DFT results

According to PET-MAD-S 1.6 (machine-learned potential), cubic Lu$_{4}$PN$_{3}$ (Pm$\bar{3}$m, cubic) (remark: without LO-TO splitting) has a highest phonon wavenumber at q = 0 (without LO–TO splitting) of 458 1/cm. According to PBE, cubic Mn (elemental manganese) (Fm$\bar{3}$m, cubic) has a mean atomic volume of 10.7 Å³/atom. As measured, Mn (I-43m) has a volume of 12.21 Å³/atom (298 K, diffraction). At the PBE level, trigonal Cu$_{2}$SSe (P3m1, trigonal) (at p = 10 GPa) shows a unit-cell parameter a of 3.755 angstrom, a unit-cell parameter c of 16.47 angstrom, a volumetric mass density of 5.898 g/cm³, an average nearest-neighbor distance ⟨d$_{NN}$⟩ of 2.233 angstrom, a distance from copper to the closest atom in its first coordination shell of 2.198 angstrom and a maximum distance from Cu to its first-shell neighbors of 2.323 angstrom. According to GW (G₀W₀@PBE), GeSi3 (P21/m) (at 3 GPa) has a theoretical electronic band gap of 0.72 eV. At the PBE level, orthorhombic InBAsSb (Pmm2, orthorhombic) shows a heat of formation of 0.29 eV/atom. According to CHGNet 0.3.0 (machine-learned potential), SiO2 (P6222) (+4.5% uniaxial strain along [1-100], other dimensions held) has an energy relative to the unstrained structure of 16.35 meV atom⁻¹ and an axial stress under uniaxial loading (tensile positive) of 8.246 GPa. At the PBE level, beta-tin Ge (I41/amd) shows a mean atomic volume of 19.3 Å³/atom. Experiment gives Ge (Fd-3m) a volume of 22.64 Å³/atom (298 K, diffraction). At the PET-OMAD-S (machine-learned potential) level, trigonal Mo$_{2}$WTa$_{2}$C$_{5}$ (P3m1, trigonal) ((0001) plane strained biaxially by +3%) shows an energy relative to the unstrained structure of 34.31 meV atom⁻¹ and a mean in-plane stress (negative in compression) of 16.55 GPa. At the PBEsol level, CuAu-ordered InAlAs$_{2}$ (+1.6% [110] uniaxial strain) shows a ⟨ε$_{⊥}$⟩ of -0.548 %. According to PBE, cubic SnAuMgLi (F$\bar{4}$3m, cubic) (lattice parameters set to LiMgPdSn values) has a density of states N(E) averaged over approximately E$_{F}$ ± 0.2 eV of 0.160 states/eV per atom, a mean carrier speed at the Fermi energy of 8.232 10⁵ m/s, a Hill-averaged shear modulus G$_{H}$ of 26.33 GPa, an isotropic Young's modulus in the Voigt–Reuss–Hill (VRH) scheme of 72.20 GPa, an elastic stiffness coefficient c$_{11}$ of 102.2 GPa and an elastic stiffness coefficient c$_{12}$ of 88.71 GPa. At the PBE level, monoclinic Al$_{2}$PAs (Cm, monoclinic) shows a volumetric mass density of 2.995 g/cm³, an average nearest-neighbor distance ⟨d$_{NN}$⟩ of 2.414 angstrom, a unit-cell parameter a of 20.64 angstrom, a unit-cell parameter b of 3.974 angstrom, a unit-cell parameter c of 6.877 angstrom and a conventional-cell β of 109.4 °. According to PBE, rhombohedral Al$_{2}$S$_{3}$ (dialuminum trisulfide) (R$\bar{3}$c, rhombohedral) has an elastic stiffness coefficient c$_{33}$ of 178.4 GPa and an elastic stiffness coefficient c$_{44}$ of 48.09 GPa.